{"formula": "AgYSSe", "sg": "P21, No. 4", "case": "substitutional arsenic impurity at the selenium site (AsSe), substituted fraction x = 1/8", "xc": "DFT-PBEsol", "unit-cell parameter a [Å]": 4.154, "lattice constant b [Å]": 6.521, "unit cell dimension c [Å]": 6.556, "⟨d⟩ from the doped site to its 5 NNs [Å]": 2.747, "volume change per atom [%]": -0.105}
{"formula": "BeCdSSe", "sg": "P3m1", "xc": "DFT (r2SCAN)", "unit-cell parameter a [Å]": 3.830, "unit cell dimension c [Å]": 6.620}
{"formula": "Pb2SrTe3", "sg": "C2/m, No. 12", "xc": "hybrid DFT (HSE06)", "unit-cell parameter a [Å]": 8.063, "lattice constant b [Å]": 4.656, "unit cell dimension c [Å]": 11.43, "mass per unit volume [g/cm^3]": 6.848, "mean nearest-neighbour distance [Å]": 3.285, "mean interatomic distance between tellurium and its 6 nearest neighbouring atoms [Å]": 3.295}
{"formula": "InPt2Sc2", "sg": "P4/mbm, No. 127", "xc": "DFT (r2SCAN)", "unit-cell parameter a [Å]": 7.548, "unit cell dimension c [Å]": 3.342, "mass per unit volume [g/cm^3]": 10.38, "mean nearest-neighbour distance [Å]": 2.772, "separation of the closest pair of atoms [Å]": 2.727}
{"formula": "Zr3Te", "sg": "P4/mmm, No. 123", "xc": "DFT (r2SCAN)", "unit-cell parameter a [Å]": 3.744, "unit cell dimension c [Å]": 6.430, "mass per unit volume [g/cm^3]": 7.393, "mean nearest-neighbour distance [Å]": 3.086, "separation of the closest pair of atoms [Å]": 3.074}
{"formula": "TaCuRb2Se4", "sg": "P-1, No. 2", "xc": "DFT (r2SCAN)", "unit-cell parameter a [Å]": 5.759, "lattice constant b [Å]": 7.612, "unit cell dimension c [Å]": 12.76}
{"formula": "ordered In0.25Al0.75Sb", "sg": "I-42m, No. 121", "case": "substitutional arsenic impurity at the antimony site (AsSb), with 12.5% arsenic", "xc": "hybrid DFT (HSE06)", "unit-cell parameter a [Å]": 6.204, "unit cell dimension c [Å]": 12.37, "⟨d⟩ from the doped site to its 4 NNs [Å]": 2.557, "volume change per atom [%]": -2.858}
{"formula": "HfGeTe", "case": "slab cut parallel to the (100) plane, around 10 Å in thickness", "xc": "DFT-PBEsol", "unit-cell parameter a [Å]": 3.838, "lattice constant b [Å]": 8.443, "mean nearest-neighbour distance [Å]": 2.803, "out-of-plane distance between the outermost atoms [Å]": 8.013}
{"formula": "Zr2Zn3Sn3", "sg": "Pmmm", "xc": "DFT (r2SCAN)", "unit-cell parameter a [Å]": 4.363, "lattice constant b [Å]": 4.308, "unit cell dimension c [Å]": 8.376, "mass per unit volume [g/cm^3]": 7.750, "mean nearest-neighbour distance [Å]": 2.959, "mean interatomic distance between tin and its 12 nearest neighbouring atoms [Å]": 3.046}
{"formula": "C54-TiSi2", "case": "substitutional tungsten impurity at the silicon site (WSi), substituted fraction x = 1/24", "xc": "DFT (r2SCAN)", "unit-cell parameter a [Å]": 4.784, "lattice constant b [Å]": 8.224, "unit cell dimension c [Å]": 8.600, "⟨d⟩ from the doped site to its 10 NNs [Å]": 2.685, "volume change per atom [%]": 1.006}
{"formula": "InCu2TlCl6", "sg": "R-3, No. 148", "case": "substitutional titanium impurity at the indium site (TiIn), substituted fraction x = 1/4", "xc": "DFT (r2SCAN)", "unit-cell parameter a [Å]": 6.661, "unit cell dimension c [Å]": 21.33, "⟨d⟩ from the doped site to its 6 NNs [Å]": 2.448, "volume change per atom [%]": -1.396}
{"formula": "In2Te3", "sg": "P1", "xc": "rVV10", "unit-cell parameter a [Å]": 4.359, "lattice constant b [Å]": 4.441, "unit cell dimension c [Å]": 10.22, "mass per unit volume [g/cm^3]": 5.897, "mean nearest-neighbour distance [Å]": 2.875, "average spacing between neighboring layers [Å]": 10.21, "measured": "In2Te3 (cubic, F-43m): density 5.75 g/cm³ (298 K)"}
{"formula": "Au5Ag4Al", "sg": "P4/mmm", "case": "Tl substituting for Al, 1 in 4", "xc": "DFT (r2SCAN)", "unit-cell parameter a [Å]": 2.995, "unit cell dimension c [Å]": 19.41, "⟨d⟩ from the doped site to its 12 NNs [Å]": 2.902, "volume change per atom [%]": 1.754}
{"formula": "AgHgSI", "sg": "P212121", "xc": "DFT (r2SCAN)", "unit-cell parameter a [Å]": 7.151, "lattice constant b [Å]": 7.792, "unit cell dimension c [Å]": 8.629}
{"formula": "IrGe4", "sg": "C2/c, No. 15", "xc": "DFT (r2SCAN)", "unit-cell parameter a [Å]": 5.675, "lattice constant b [Å]": 10.64, "unit cell dimension c [Å]": 5.728}
{"formula": "Zr3CuAl3Ge2", "sg": "P-62m", "case": "Si substituting for Ge, 1 in 6", "xc": "DFT (r2SCAN)", "unit-cell parameter a [Å]": 6.795, "unit cell dimension c [Å]": 3.818, "⟨d⟩ from the doped site to its 9 NNs [Å]": 2.739, "volume change per atom [%]": -0.420}
{"formula": "KNCO", "sg": "R3m", "xc": "DFT-PBEsol", "unit-cell parameter a [Å]": 4.131, "unit cell dimension c [Å]": 15.88}
{"formula": "monoclinic NbAlO4", "xc": "DFT (r2SCAN)", "unit-cell parameter a [Å]": 12.13, "lattice constant b [Å]": 3.764, "unit cell dimension c [Å]": 6.481, "mass per unit volume [g/cm^3]": 4.334, "mean nearest-neighbour distance [Å]": 1.858, "angle β between the conventional lattice vectors a and c [°]": 107.8, "measured": "a = 12.156, b = 3.735, c = 6.489 Å (X-ray powder diffraction, on the paper's own axes)"}
{"formula": "W8Ge2GaSi13", "sg": "I4mm", "case": "close pair", "xc": "DFT (r2SCAN)", "unit-cell parameter a [Å]": 9.129, "unit cell dimension c [Å]": 15.80, "minimum Ga–Ga separation [Å]": 2.615}
{"formula": "Al4RhIr3", "sg": "I4/mmm, No. 139", "xc": "DFT (r2SCAN)", "unit-cell parameter a [Å]": 4.228, "unit cell dimension c [Å]": 11.96}
{"formula": "CuCaAs", "sg": "P31m, No. 157", "case": "substitutional cobalt impurity at the copper site (CoCu), substituted fraction x = 1/9", "xc": "DFT (r2SCAN)", "unit-cell parameter a [Å]": 6.822, "unit cell dimension c [Å]": 4.193, "⟨d⟩ from the doped site to its 12 NNs [Å]": 2.958, "volume change per atom [%]": -0.086}
{"formula": "antiperovskite Co3MgC", "xc": "DFT (r2SCAN)", "unit-cell parameter a [Å]": 3.759, "measured": "a = 3.802 Å (powder X-ray diffraction)"}
{"formula": "CuYCaTe3", "sg": "Cmcm, No. 63", "case": "substitutional zinc impurity at the copper site (ZnCu), substituted fraction x = 1/6", "xc": "DFT (r2SCAN)", "unit-cell parameter a [Å]": 4.245, "lattice constant b [Å]": 14.27, "unit cell dimension c [Å]": 11.41, "⟨d⟩ from the doped site to its 4 NNs [Å]": 2.650, "volume change per atom [%]": 0.474}
{"formula": "Sn4S6SeTe", "sg": "Cm, No. 8", "case": "substitutional antimony impurity at the tin site (SbSn) (next to 5 S and 1 Te), substituted fraction x = 1/8", "xc": "DFT (r2SCAN)", "unit-cell parameter a [Å]": 12.88, "lattice constant b [Å]": 7.687, "unit cell dimension c [Å]": 7.507, "⟨d⟩ from the doped site to its 6 NNs [Å]": 2.707, "volume change per atom [%]": 0.322}